According to GGA-PBE, rhombohedral KNiP₃O₉ (space group R3) has a ρ of 2.60 g/cm^3, an energy above the lowest-energy combination of other phases of -59 meV/atom and a cohesive energy E_c of 5.15 eV/atom. At the r²SCAN level, monoclinic calcium manganese indium oxide (CaMnInO₄) (space group C2) shows a ΔE_f of -2.4 eV/atom. According to r²SCAN+U, rhombohedral titanium vanadium chloride (TiVCl₆) (space group R3) has a magnetic moment per atom of 0.4 Bohr magnetons per atom. According to r²SCAN, TiNiSi (space group P63mc) has a cell volume per atom of 14 A^3/atom. Measurements on TiNiSi (Pnma) find a volume of 13.19 Å³/atom (diffraction). According to r²SCAN+U, monoclinic cadmium iron molybdenum oxide (CdFeMo₂O₈) (space group P2) has a ΔE_f of -1.8 eV/atom. According to r²SCAN+rVV10, orthorhombic K₂SnSeS (space group Pnma) has a cell volume per atom of 32 A^3/atom. At the r²SCAN level, TlAuS2 (space group P4/mbm) shows an ε_elec from r2SCAN of 9.46. At the r²SCAN level, monoclinic lanthanum palladium oxide (La₄PdO₇) (space group C2/m) shows a ΔE_f of -3.2 eV/atom. According to r²SCAN, orthorhombic Sc₄Ru₇SiAs₅ (space group Amm2) has a bulk elastic modulus of 184 GPa. At the HSE level, Tb2Ti2O5S2 (space group I4/mmm) (remark: 4f levels left out) shows a calculated energy band gap of 1.8 eV. At the r²SCAN level, orthorhombic sodium cobalt nitride (NaCoN) (space group Cmcm) shows a calculated minimum vertical gap between the valence and conduction bands of 0.17 eV. At the r²SCAN+U level, cubic Li₄CrCl₆F (space group F-43m) shows a maximum atomic magnetic moment μ_max of 2.75 Bohr magnetons, a saturation magnetisation μ_0M_s of 0.00 T and an energy gain of the FM state over the most stable alternative spin configuration of -1 meV per magnetic atom. At the r²SCAN+rVV10 level, monoclinic calcium cobalt oxide (CaCo₂O₄) (space group Pm) shows a ρ of 4.97 g/cm^3, an energy above the lowest-energy combination of other phases of 88 meV/atom and a cohesive energy E_c of 5.27 eV/atom. At the r²SCAN level, hexagonal zirconium platinum carbide (Zr₂PtC) (space group P6₃/mmc) shows a ρ of 9.90 g/cm^3, an energy above the lowest-energy combination of other phases of 199 meV/atom, a cohesive energy E_c of 7.07 eV/atom and a D(E_F) of 0.34 per eV per atom. At the r²SCAN level, orthorhombic Mg-In compound Mg₅In₂ (space group Ibam) shows a ΔE_f of -0.1 eV/atom. According to r²SCAN, orthorhombic thallium palladium selenide (Tl₂PdSe₂) (space group Pbam) has a shear modulus of elasticity of 10 GPa and an E of 26 GPa. According to r²SCAN+U, tetragonal manganese oxide (Mn₃O₄) (space group I4₁/a) has a ΔE_f of -2.0 eV/atom. When Mn3O4 (I41/amd) is measured, the formation enthalpy is -1387 kJ/mol (298 K). According to GGA-PBE, Sr2CuPdO4 (space group I-42m) has a magnetic moment per atom of 0.0 Bohr magnetons per atom. At the r²SCAN level, monoclinic RhOF (space group P2₁/c) shows a cell volume per atom of 11 A^3/atom. At the HSE06+D3 level, rhombohedral CaBi₂Se₂S₂ (space group R-3m) shows a calculated minimum vertical gap between the valence and conduction bands of 1.30 eV, a ρ of 6.34 g/cm^3 and an energy above the lowest-energy combination of other phases of 24 meV/atom. At the r²SCAN+rVV10 level, tetragonal BiHgO₂I (space group P4mm) shows a magnetic moment per atom of 0.0 Bohr magnetons per atom. At the HSE level, orthorhombic thallium cadmium fluoride (TlCdF₃) (space group Pnma) shows a calculated energy band gap of 3.8 eV. At the r²SCAN level, orthorhombic lithium gallium hydride (LiGaH₄) (space group C222₁) shows a shear modulus of elasticity of 3.8 GPa and an E of 9 GPa. According to r²SCANh, monoclinic lithium titanium oxide (Li₄Ti₃O₈) (space group C2/m) has a calculated energy band gap of 3.6 eV.